Computed values

SnPbGe2 (P-4m2) / GGA-PBEsol / volume 30.0 Å³/atom
NbCd3 (Pm-3m) / PET-OMAD-S (machine-learned potential) / volume 19.0 Å³/atom; vs measured: volume 18.72 Å³/atom (diffraction)
SrZnGaGe2 (I-4m2) / GGA-PBEsol / volume 20.8 Å³/atom
SrAg2S2 (I41/amd), +1% uniaxial strain along [110] / HSE / volume 24.4 Å³/atom
Ti2ZnN (P63/mmc), -1.2% uniaxial strain along [1-100] / GGA-PBEsol / volume 12.7 Å³/atom
BeCd4S5 (I-4), at 2 GPa / PET-OMAD-S (machine-learned potential) / volume 21.5 Å³/atom
InBiCl6 (P312) / HSE06+D3 / volume 30.6 Å³/atom
rhombohedral elemental selenium (R-3), at 6 GPa / r2SCAN+D3(BJ) / volume 22.1 Å³/atom; vs measured: Se (R-3) at ambient pressure: volume 27.51 Å³/atom (diffraction)
Ge2Si (I4/mcm) / DFT-LDA / volume 17.3 Å³/atom
KI2 (R-3m) / r²SCAN / volume 56.6 Å³/atom
ordered Mg0.5Zn0.5S (R3m) / GGA-PBEsol / volume 20.8 Å³/atom
AgGaCl4 (I-4) / MACE-MPA-0 (machine-learned potential) / volume 33.1 Å³/atom
V4C2AsSe (P-6m2) / GGA-PBEsol / volume 11.7 Å³/atom
GeSi2 (I41/amd), at 0.5 GPa / PET-MAD-S 1.6 (machine-learned potential) / volume 20.8 Å³/atom
W4Ru (I4/m) / GGA-PBEsol / volume 15.3 Å³/atom
Zr4CoPd (P4/mmm) / GGA-PBEsol / volume 18.5 Å³/atom
HgSnBiAs (I212121) / r2SCAN+SOC / volume 33.2 Å³/atom
HfAl5 (Cmmm), +1% uniaxial strain along [001] / TPSS / volume 16.8 Å³/atom
Sc3ZrCu2 (P4/mmm), +1.2% biaxial strain in the (001) plane / PET-OMat-S (machine-learned potential) / volume 19.5 Å³/atom
MoRu3 (P63/mmc) / r²SCAN / volume 14.0 Å³/atom
CuLuSe2 (P3m1) / PET-MAD-S 1.6 (machine-learned potential) / volume 25.9 Å³/atom
TlSbTeO6 (P312) / DFT-LDA / volume 15.8 Å³/atom
TeSe2 (C2), at 2 GPa / r2SCAN+D3(BJ) / volume 26.4 Å³/atom
Y2MnNi3Ge4 (C222) / GGA-PBEsol / volume 15.6 Å³/atom
Nb8Ag (I4/mmm) / DFT-LDA / volume 17.2 Å³/atom
beta-vanadia (P21/m), +2.4% uniaxial strain along [100] / PET-MAD-S 1.6+D3(BJ) (machine-learned potential) / volume 11.4 Å³/atom; vs measured: unstrained V2O5 (Pmmn): volume 12.80 Å³/atom (292 K, diffraction)
ordered BaTe0.25S0.75 (Pm-3m) / GGA-PBEsol / volume 34.5 Å³/atom
ordered Sc0.25In0.25Ga0.5N (P2/m), +3% uniaxial strain along [001] / PET-MAD-S 1.6+D3(BJ) (machine-learned potential) / volume 10.7 Å³/atom
Hg2SiS4 (I-4) / MACE-MPA-0 (machine-learned potential) / volume 24.2 Å³/atom
AlPS3Se (P1) / PET-OMat-S+D3(BJ) (machine-learned potential) / volume 22.5 Å³/atom
TaTiSi2As2 (P4mm) / r2SCAN+SOC / volume 15.9 Å³/atom
Pd4AuSn (C2/m) / HSE / volume 16.1 Å³/atom